Computed values

Q: What does PET-MAD-S 1.6 (machine-learned potential) give for Rb₂LuScS₄ (P3̄m1)?
A: The lowest optical-branch frequency at the BZ center (negative for an imaginary mode) is 43.58 cm-1.

Task: estimate the PBEsol result for Cs2PdF6 (P-3m1) (at 20 GPa).
Answer: lowest optical-branch frequency at the BZ center (negative for an imaginary mode) 100.7 cm-1, one-third of the trace of the high-frequency dielectric tensor 3.689, directionally averaged long-wavelength refractive index 1.921 and extraordinary minus ordinary refractive index 0.009

In the lab, unstrained AlN (wurtzite, P63mc) shows a refractive index of 2.1 (at 555 nm, 300 K).
Q: What does G0W0+BSE give for AlN (F4̄3m) (-0.75% uniaxial strain parallel to [111])?
A: The index of refraction at 589 nm (excitons included) is 2.195.

Task: estimate the PET-OMAD-S (machine-learned potential) result for HfFeGa₅ (P4/mmm).
Answer: lowest optical-branch frequency at the BZ center (negative for an imaginary mode) 84.39 cm-1

Measurements on unstrained BAs (zinc blende, F-43m) find a highest zone-centre phonon of 698 cm⁻¹ (single crystal, 294 K, Raman spectroscopy).
Task: estimate the HISS result for cubic BAs (F-43m) (+3% uniaxial strain along [001], other dimensions held) (remark: without LO-TO splitting).
Answer: highest Γ-point phonon frequency 722 cm-1

Q: What does HSE06 give for In₇Al (Fm3̄m)?
A: The calculated band-gap energy is 0.00 eV.

Task: estimate the PBEsol result for CuAl₂Se₄ (P4̄2m).
Answer: density of electronic states g(E) within roughly 0.2 eV on either side of the Fermi level 0.554 states/eV per atom, G_Hill 18.73 GPa, Young's modulus (Voigt–Reuss–Hill average) 49.51 GPa, elastic constant C11 61.13 GPa, elastic constant C12 45.30 GPa and elastic constant C13 33.56 GPa

Task: estimate the LDA result for Hf₂ZrTiS₄Se₄ (C2/m).
Answer: cell volume per atom 21.3 Å^3/atom

Task: estimate the Stillinger-Weber (force field) result for Cd₅ZnSSe₅ (R3) (-1% (0001) biaxial strain).
Answer: total energy per atom referenced to zero strain 1.968 meV/atom and average of the two in-plane principal stresses (tension taken as positive) -1.207 GPa

Q: What does r2SCAN give for RuGe₂ (Pnnm) (at the lattice parameters of PtGe₂) (remark: without LO-TO splitting)?
A: The highest Γ-point phonon frequency is 346 cm-1.

Task: estimate the PET-OMat-S (machine-learned potential) result for NbTi₃C₂ (Pm).
Answer: cell volume per atom 13.5 Å^3/atom

Q: What does HSE06 give for Ga₂AlP₂As (Cm)?
A: The calculated band-gap energy is 2.07 eV.

Q: What does PBEsol give for RbH (P6₃/mmc) (at the lattice parameters of CsH)?
A: The static relative permittivity is 10.2.

Experimentally, AlTaO4 (C2/m) has a thermal conductivity of 3.9 W/(m K) (polycrystal, 94.5% dense, 298 K, laser flash with DSC heat capacity).
Task: estimate the PET-OMAD-S (machine-learned potential) result for AlTaO₄ (I4₁md).
Answer: Tr(κL)/3 at 300 K 10.19 W/m·K, κph(300 K) perpendicular to the c axis 9.714 W/m·K, κL,c(300 K) 11.13 W/m·K and κl,avg (300 K, no isotope scattering) 10.19 W/m·K

Q: What does PET-OMat-S (machine-learned potential) give for Pd₂CuAl (I4/mmm)?
A: The formation enthalpy is -0.64 eV atom⁻¹.

Task: estimate the PBEsol+SOC result for IrNi7 (Fm-3m).
Answer: total magnetic moment per atom 0.50 μB per atom